Calculated properties

| Compound | Space group | Case | Functional | Remark | Result | observed |
|---|---|---|---|---|---|---|
| MgO (magnesium oxide) | R-3m, no. 166 | +0.5% (0001) biaxial strain | rigid-ion Morse (force field) | - | volume 9.7 Å³ per atom | unstrained MgO (Fm-3m): volume = 9.35 Å³/atom (300 K, diffraction) |
| delta-AuSn | - | - | PBEsol | - | formation energy -0.21 eV per atom | formation enthalpy = -30.1 kJ/mol (NiAs type, 298 K) |
| ordered Sn0.5Si0.5O2 | I-4, no. 82 | - | PW91 | doubtful | hole mass (harmonic mean over directions) 4.937 m_e | - |
| HgZnTe2 | P-4m2 | - | MACE-MPA-0 (machine-learned potential) | - | lowest optical phonon at the zone centre (negative if imaginary) 32.32 cm⁻¹ | - |
| CuMg2O3 | Immm, no. 71 | - | SevenNet-l3i5 (machine-learned potential) | without LO-TO splitting | highest zone-center phonon frequency 467 cm⁻¹ | - |
| GeLi3 | Fm-3m, no. 225 | - | PBE | - | volume 15.2 Å³ per atom | - |
| CuO2 (copper peroxide) | Fd-3m, no. 227 | - | vdW-DF2 | doubtful | formation energy -0.20 eV per atom | - |
| BeMg3O4 | Cm, no. 8 | - | MACE-MPA-0 (machine-learned potential) | - | volume 10.9 Å³ per atom | - |
| ordered In0.2Ga0.8Sb | Imm2, no. 44 | - | SevenNet-l3i5 (machine-learned potential) | - | lowest optical phonon at the zone centre (negative if imaginary) 36.43 cm⁻¹ | - |
| InN6Sc2Y3 | P3m1, no. 156 | - | revPBE | - | calculated band gap 0.53 eV | - |
| CaCdGe2Li4 | R-3m, no. 166 | +1% (0001) biaxial strain | PBE | - | volume 18.3 Å³ per atom | - |
| Ag2MgHgAs2S6 | P1 | -0.75% uniaxial strain along [100] | r²SCAN | - | hole mass (harmonic mean over directions) 1.115 m_e; energy relative to the unstrained cell 0.231 meV/atom; uniaxial stress, positive in tension -0.408 GPa | - |